Compound & Space group & System & experiment & Functional & Result \\
\hline
ilmenite-type MnGeO$_{3}$ & - & - & ordered moment = 4.6 μB (for Mn, at 4.2 K, by neutron diffraction, on a powder) & DFT (LDA) & largest on-site spin moment 4.317 μB \\
Hf2Ti2CN & Pm & - & - & rev-vdW-DF2 & DOS near E$_{F}$ (about ±0.2 eV) 0.557 states/eV per atom \\
Hg2 Se1 Te6 Zn5 & Imm2 & - & - & PET-MAD-S 1.6+D3(BJ) (machine-learned potential) & lowest ω$_{opt}$(Γ) (< 0 if imaginary) 22.11 1/cm \\
Pt1 Se1 Te1 & P3m1 & under uniaxial strain of +2% in the [1$\bar{1}$00] direction & - & PBE+D3(BJ) & DOS near E$_{F}$ (about ±0.2 eV) 0.335 states/eV per atom; mean magnitude of the group velocity on the Fermi surface 5.413 10⁵ m/s; E$_{strained}$ − E$_{unstrained}$ 3.135 meV/atom; uniaxial stress (tension positive) 2.386 GPa \\